{"compound": "LiFeAsO4 (lithium iron arsenate)", "space_group": "Pnma, No. 62", "system": "in the unit cell of LiFePO4", "method": "rSCAN", "total magnetic moment per atom [μ_B/atom]": 0.57}
{"compound": "AsP4", "space_group": "I4/mmm, No. 139", "method": "AM05", "heat of formation [eV atom⁻¹]": 0.33}
{"compound": "AuIn2", "space_group": "Fm-3m", "system": "+1% biaxial strain in the (001) plane, other dimensions held", "method": "LDA", "density of states N(E) averaged over approximately E_F ± 0.2 eV [states/eV per atom]": 0.345, "mean Fermi velocity ⟨v_F⟩ [10⁵ m/s]": 11.41}
{"compound": "Zn7S4Se3", "space_group": "R3m", "system": "R3m order with 29% unlike pairs", "method": "r2SCAN", "calculated VBM–CBM gap [eV]": 2.01}
{"compound": "β-germanium nitride", "method": "r2SCAN+D3(BJ)", "remark": "doubtful: it includes the strain energy of another functional's geometry", "heat of formation [eV atom⁻¹]": -0.21, "observed": "Ge3N4 (phase not stated): formation enthalpy = -15.7 kcal/mol (298 K)"}
{"compound": "Ni3Fe", "space_group": "R-3m", "method": "EAM (force field)", "structural energy difference relative to the Pmmn form [meV/atom]": 27.17}
{"compound": "AgBr (silver bromide)", "system": "2D sheet, in the unit cell of AgI", "method": "PBE", "E_vac − E_CBM [eV]": 4.40}
{"compound": "h-boron nitride", "system": "+2% uniaxial deformation along [0001]", "method": "HSE06", "calculated lowest direct band-gap energy E_dir [eV]": 4.946, "observed": "BN (hexagonal (layered), P63/mmc): smallest direct gap = 6.42 eV (film, 300 K, photocurrent excitation spectroscopy)"}
{"compound": "FeNi3Si2", "space_group": "P-3m1, No. 164", "method": "WC", "density of states N(E) averaged over approximately E_F ± 0.2 eV [states/eV per atom]": 0.577, "DOS spin polarization near E_F [%]": -8.73, "maximum site-projected spin moment [μB]": 0.903}
{"compound": "Cd3Pb2Se6Zn", "space_group": "P4/mmm, No. 123", "method": "PBEsol", "cell volume per atom [Å³/atom]": 23.8}
{"compound": "MnTe2 (manganese ditelluride)", "space_group": "Pa-3, No. 205", "method": "PBEsol", "remark": "doubtful", "ρ [g/cm3]": 7.399}
{"compound": "anti-La2O3-type Mg3Sb2", "method": "PET-OMat-S+D3(BJ) (machine-learned potential)", "K_0 [GPa]": 49, "observed": "bulk modulus = 38 GPa (trigonal CaAl2Si2-type, 300 K, equation of state fit to powder XRD)"}
{"compound": "Au4BiIn7", "space_group": "Amm2, No. 38", "system": "+1.6% isotropic strain within the (100) plane", "method": "PET-OMat-S (machine-learned potential)", "cell volume per atom [Å³/atom]": 26.0}
{"compound": "LiPF6 (lithium hexafluorophosphate)", "space_group": "R-3, No. 148", "system": "+3% (0001) biaxial strain, out-of-plane dimension fixed", "method": "PBEsol", "calculated VBM–CBM gap [eV]": 7.43}
{"compound": "HfRh3", "space_group": "Pm-3m", "system": "-1.2% biaxial strain in the (001) plane", "method": "PBEsol", "remark": "without LO-TO splitting", "highest phonon wavenumber at q = 0 (without LO–TO splitting) [cm^-1]": 217}
{"compound": "RbAlH4", "space_group": "I-4m2", "method": "optB88-vdW", "calculated VBM–CBM gap [eV]": 4.19}
{"compound": "Ba2O6TiZr", "space_group": "Fm-3m, No. 225", "method": "LDA", "electron effective mass m* [m0]": 0.60}
{"compound": "Be4SSe3", "space_group": "P-43m, No. 215", "system": "-3% isotropic strain within the (111) plane", "method": "PET-OMat-S (machine-learned potential)", "remark": "without LO-TO splitting", "highest phonon wavenumber at q = 0 (without LO–TO splitting) [cm^-1]": 642}
{"compound": "MgHgSe2", "space_group": "R3m", "method": "LDA", "heat of formation [eV atom⁻¹]": -0.72}
{"compound": "La4Y2O9", "space_group": "C2/m", "system": "+3% biaxial strain in the (001) plane, other dimensions held", "method": "LAK", "electron effective mass m* [m0]": 1.23}
{"compound": "Ca2NbSe6Ti", "space_group": "P-3m1, No. 164", "method": "PBE", "lowest q = 0 optical phonon frequency ν_opt (minus sign if imaginary) [cm^-1]": -94.09}
{"compound": "cotunnite-type SrH2", "space_group": "Pnma", "method": "HSE06@PBE", "calculated lowest direct band-gap energy E_dir [eV]": 4.971}
{"compound": "Ga2SeTe", "space_group": "P-6m2, No. 187", "system": "-2.4% isotropic strain within the (0001) plane", "method": "PBE+D3(BJ)", "out-of-plane strain normal to (0001) [%]": 1.619}
{"compound": "GeSb2Se2Te2", "system": "2D sheet, +2% in-plane uniaxial strain perpendicular to the shortest lattice vector, other dimensions fixed", "method": "rVV10", "remark": "doubtful", "E_vac − E_VBM [eV]": 4.59}